Benchmark for cubic perovskite RbMnF3 (Pm-3m)

Lattice constant a. Calculations give 4.138 Å with DFT (LDA). Measurements give 4.25 Å, 4.23 Å (295 K, approximate value), 4.24 Å and 4.24 Å (cubic perovskite, 300 K, X-ray diffraction).

Density. Calculations give 4.625 g/cm³ with DFT (LDA). Experiment gives 4.298 g/cm³ (single crystal, 298 K, X-ray lattice constant).